1. CsCl-type CoSi in Pm-3m, +3.6% (111) biaxial strain: PBEsol (remark: without LO-TO splitting) highest Γ-point phonon frequency 350 cm-1; vs lab value: unstrained CoSi (B20 cubic, P213): highest zone-centre phonon 423.4 cm⁻¹ (single crystal, 40 K, inelastic neutron scattering)
2. GeSi7 in P-43m, +2% uniaxial strain along [111], other dimensions held: PBE (remark: without LO-TO splitting) highest Γ-point phonon frequency 483 cm-1